Simulation summary

We ran PBE0 on O2Se [P4_2/mbc] and found that its theoretical energy band gap is 5.94 eV.
We ran r²SCANh on CdCsTe3Tm [Cmcm] and found that its atomic volume is 37.6 Å^3/atom. Measurements on CdCsTe3Tm (Cmcm) find a volume of 36.54 Å³/atom (293 K, diffraction).
We ran vdW-DF3-opt2 on I2Mo [Cmce] and found that its formation energy per atom is -0.35 eV per atom. When it is measured, the formation enthalpy is -105 kJ/mol.
We ran LAK on orthorhombic FeGdO3 and found that its spin magnetic moment of Gd is 6.91 μ_B and its spin magnetic moment of Fe is 3.90 μ_B.
We ran DD-r²SCANH with spin-orbit coupling on KInS2 [C2/c] (on the r2SCAN+rVV10 structure) and found that its theoretical energy band gap is 4.16 eV.
When EuKS4Si [P2_1] is calculated with vdW-DF-cx, the formation energy per atom is -1.36 eV per atom.
When CaGeO3 perovskite [Pnma] is calculated with DFT-r2SCAN, the C33 is 348 GPa, the C44 is 134 GPa and the C66 is 150 GPa.
When cubanite (CuFe2S3) [Pnma] is calculated with r²SCAN+D3 (remark: D3 may have made this false), the spin magnetic moment of Fe is 3.20 μ_B. Measurements on it find an ordered moment of 3.2 μB (orthorhombic cubanite, single crystal, for Fe, neutron diffraction).
We ran r²SCAN-L on orthorhombic Ag8S6Si (remark: it relaxed far from the starting structure) and found that its atomic volume is 20.1 Å^3/atom. Experimentally, it has a volume of 19.59 Å³/atom (diffraction).
When GaKSe4Sn [I222] is calculated with vdW-DF2, the atomic volume is 34.4 Å^3/atom.
When Cu3Au-type Pt3Sc is calculated with rVV10, the formation energy per atom is -1.04 eV per atom. Experimentally, it has a formation enthalpy of -380 kJ/mol, or -0.98 eV/atom.
We ran B3LYP on A-La2O3 and found that its theoretical direct gap Eg^dir is 5.82 eV. As measured, La2O3 (C-form, Ia-3) has an optical gap of 5.6 eV (film, onset of strong absorption, UV absorption edge).